First-principles data

We ran MACE-MPA-0 (machine-learned potential) on zinc germanium nitride (I-42d) and found that its bulk elastic modulus is 169 GPa. Experimentally, Co2LiGe (Fm-3m) has a volume of 11.41 Å³/atom (diffraction). We ran PBEsol on Co2LiGe (P4/mmm) and found that its V/N is 10.9 Å^3/atom. We ran LDA on a substitutional germanium impurity at the iridium site in L10 VIr (P4/mmm) (1 in 16) and found that its electronic DOS in a window of about ±0.4 eV centered on the Fermi energy is 0.990 states/eV per atom. When a substitutional copper impurity at the silver site in RhPtAg (P4/nmm) (25% Cu) is calculated with r²SCAN+SOC, the electronic DOS in a window of about ±0.4 eV centered on the Fermi energy is 0.896 states/eV per atom. When undoped Al2O3 (θ, C2/m) is measured, the band gap is 7.4 eV. We ran HSE06@PBE on a neutral aluminum-site vacancy (4-fold site) in theta-alumina (30-atom cell) and found that its calculated largest spacing between adjacent energy levels near the Fermi level is 4.139 eV, its calculated energy gap between occupied and unoccupied states is 1.306 eV, its M_tot per cell is 3 μB and its maximum site-projected spin moment is 0.468 μB. When the (100) surface of AlGa2N3 (Cmc21) (9.5 Å film) is calculated with r²SCAN, the electron affinity is 3.46 eV. In experiments on Cu2ZnGeS2Se2 (alloy, I-4), the band gap is 1.69 eV (film, external quantum efficiency edge). We ran HSE06 on Cu2ZnGeS2Se2 (Fmm2) and found that its calculated largest spacing between adjacent energy levels near the Fermi level is 1.151 eV and its calculated energy gap between occupied and unoccupied states is 1.151 eV. We ran MACE-MPA-0 (machine-learned potential) on a (110) slab of CoCu3Al4 (P4/mmm) (6.2 Å film) and found that its surface energy σ is 1.21 J m-2. When the (100) surface of Ag5Sn (Cmmm) (4.2 Å film) is calculated with HSE06 (remark: doubtful: it includes the strain energy of another functional's geometry), the surface energy σ is 0.78 J m-2. When TiSbTe (Immm) is calculated with PET-MAD-S 1.6 (machine-learned potential), the Hill-averaged shear modulus GH is 40.73 GPa, the aggregate Young's modulus Y (VRH) is 103.0 GPa, the Poisson's ratio (Voigt–Reuss–Hill average) is 0.264, the vL (polycrystal) is 4.264 km/s, the transverse wave speed cT in a polycrystalline solid is 2.414 km/s and the Debye temperature from elastic constants is 278.9 K. When a (001) slab of Mn6Co5Pt (Immm) (18.2 Å film) is calculated with PBEsol, the surface energy σ is 2.80 J m-2. We ran LDA on a (100) slab of Ti2Pt2Pd (P4/mbm) (3.6 Å film) and found that its workfunction is 4.71 eV. When a (010) slab of Sr2IrAuIn4 (Amm2) (11.2 Å film) is calculated with BEEF-vdW, the electronic DOS in a window of about ±0.2 eV centered on the Fermi energy is 0.676 states/eV per atom. When ZrNbSn2Te2Se6 (Pm) is calculated with BEEF-vdW, the electronic DOS in a window of about ±0.4 eV centered on the Fermi energy is 0.305 states/eV per atom. We ran HSE06 on a neutral aluminum-site vacancy (4-fold site) in RhZn2Al6 (P31m) (27-atom cell, from the pure elements) (remark: doubtful: it includes the strain energy of another functional's geometry) and found that its defect formation energy is 1.24 eV. When a (100) slab of LaPdGeP (P4/nmm) (12.5 Å film) is calculated with PBEsol, the surface energy σ is 1.26 J m-2.